| crystal | space group | case | theory | remark | result | measured |
|---|---|---|---|---|---|---|
| Tl₃AsSeS₂ | #8 | - | DFT-PBEsol | - | avg. NN distance (Se) 2.451 angstrom; avg. NN distance (S) 2.258 angstrom | - |
| NbS₂Cl₂ | #12 | neutral vacant niobium site, periodic cell with 30 atoms | DFT-PBE | doubtful | net spin magnetisation per cell 1 μB | - |
| ZrTiSi₄ | #38 | - | DFT-PBEsol | - | electronic density of states near the Fermi level (within about 0.2 eV) 0.235 states/eV per atom | - |
| Cd₂SSe | #156 | - | PBE0@PBE | - | calculated width of the largest electronic gap close to E_F 2.253 eV; calculated energy separation between the highest filled and lowest empty states 2.253 eV | - |
| In₂NP | #156 | (112̄0) slab, t_film = 7.8 Å | DFT-PBE | - | electron affinity (EA) 4.61 eV | - |
| Li₃As | #225 | (110) slab, t_film = 6.5 Å | DFT-PBE | - | ionisation energy 4.14 eV | - |
| NbSe₂ | #194 | freestanding sheet, 1L | PBE+D3(BJ) | - | work function 4.92 eV | - |
| AuBr | P42/ncm | sheet, 4 layers | PBE+D3(BJ) | doubtful | harmonic mean of the directional hole effective masses 0.503 mₑ | - |
| monoclinic Li₂MnO₃ | - | - | DFT (r2SCAN) | - | maximum atom-resolved spin moment 2.473 μB | ordered moment = 2.29 μB (for Mn, roughly, at 10 K, by neutron diffraction, on a single crystal) |
| Pt | Fm-3m | (001) surface, 15.7 Å film | WC | - | electronic density of states near the Fermi level (within about 0.2 eV) 1.825 states/eV per atom | - |
| FeCo2Si6 | P-3m1 | (10-10) surface, 13.0 Å film | PET-OMat-S (machine-learned potential) | - | surface energy γ 1.70 J/m^2 | - |
| rutile VO₂ | - | (100) slab, t_film = 11.3 Å | DFT-PBE | doubtful: it includes the strain energy of another functional's geometry | surface energy γ 0.42 J/m^2 | - |
| HfTiS4 | Pc | (010) surface, 18.6 Å film | MACE-MPA-0 (machine-learned potential) | - | surface energy γ 0.88 J/m^2 | - |
| Fe2O3 | R-3c | - | DFT-PBEsol | - | lattice parameter a 4.712 angstrom; unit-cell edge length c 13.21 angstrom; ρ_calc 6.265 g cm⁻³; average nearest-neighbour interatomic distance 1.871 angstrom; smallest interatomic separation 1.871 angstrom | Fe2O3 (hematite, R-3c): density = 5.25 g/cm³ |
| Sc₃Al₂N₅ | #166 | tin-for-aluminum substitution, on 1 of 8 sublattice sites | DFT-PBE | doubtful: it includes the strain energy of another functional's geometry | ΔE_sub 4.19 eV | - |
| HfNbS₄ | #10 | - | DFT (LDA) | - | electronic density of states near the Fermi level (within about 0.2 eV) 0.379 states/eV per atom | - |